Computed values

Cd2Zn2S3Se (R3m)
functional: Stillinger-Weber (force field)
Voigt–Reuss–Hill shear modulus: 39.46 GPa
aggregate Young's modulus Y (VRH): 99.84 GPa
c11: 125.1 GPa
c12: 44.18 GPa
c13: 41.25 GPa
c33: 133.9 GPa

Ac2SH4 (R-3m)
functional: SevenNet-0 (machine-learned potential)
atomic volume: 17 Å3/atom

Ti2FeCo2 (Immm, No. 71)
functional: SevenNet-l3i5 (machine-learned potential)
wavenumber of the lowest-lying optical phonon at the Brillouin zone centre (negative if imaginary): -27.16 cm-1

In5P2As2Sb (C2)
functional: DFT-r2SCAN
atomic volume: 29 Å3/atom

Pd2Cu2Sn (C2/m, No. 12)
functional: PET-OMat-S (machine-learned potential)
incompressibility: 135 GPa

Cu2HgSnSTe3 (Cm), +3% uniaxial strain along [010]
functional: DFT-r2SCAN
a-axis lattice constant: 8.607 Å
unit-cell edge length b: 8.890 Å
lattice parameter c: 7.258 Å
ρ: 6.348 g/cm3
mean NN distance: 2.490 Å
minimum first-shell coordination distance d_min of Hg: 2.689 Å

C4H4O2 (P21)
functional: r2SCAN+D3(BJ)
remark: doubtful: two programs disagree under rVV10
atomic volume: 10 Å3/atom
experimental value: volume = 10.67 Å³/atom (226 K, diffraction)

VCrFe4 (F-43m, No. 216)
functional: optB88-vdW
remark: doubtful
computed bandgap: 0.0 eV